{"compound": "WSnTe4", "space_group": "P3m1, No. 156", "method": "rVV10", "volume [Å³ per atom]": 31}
{"compound": "SnSrZr2O6", "space_group": "Cmmm, No. 65", "method": "WC", "volume [Å³ per atom]": 14}
{"compound": "Cs2BaPbCl6", "space_group": "P4/mmm, No. 123", "method": "DFT (PBE)", "volume [Å³ per atom]": 41}
{"compound": "W2Mo2S5Se3", "space_group": "Cm", "method": "PET-MAD-S 1.6+D3(BJ) (machine-learned potential)", "volume [Å³ per atom]": 19}
{"compound": "BaCu3O4", "space_group": "Cmmm, No. 65", "system": "+2% biaxial strain in the (001) plane", "method": "DFT (PBE)", "volume [Å³ per atom]": 16, "experiment": "unstrained BaCu3O4 (Cmmm): volume = 14.80 Å³/atom (diffraction)"}
{"compound": "W2Se3Te", "space_group": "P3m1", "system": "-0.5% biaxial strain in the (0001) plane", "method": "optB88-vdW", "volume [Å³ per atom]": 23}
{"compound": "Hf3NbN4", "space_group": "Pm-3m, No. 221", "method": "PET-OMAD-S (machine-learned potential)", "volume [Å³ per atom]": 11}
{"compound": "Ti5Nb5Ge6", "space_group": "Amm2, No. 38", "system": "+1.2% uniaxial strain along [100]", "method": "CHGNet 0.3.0 (machine-learned potential)", "volume [Å³ per atom]": 17}